Formula & Space group & System & measured & Functional & Computed band gap [eV] \\
\hline
ordered Mg₀.₅Zn₀.₅Se & R3̄m, no. 166 & - & - & HSE06 hybrid DFT & 1.24 \\
cubic BAs & F-43m & at 2.5 GPa & BAs (cubic (zinc blende), F-43m) at ambient pressure: band gap = 1.82 eV (single crystal, 300 K, UV-visible absorption) & GW (G0W0@PBE) & 1.76 \\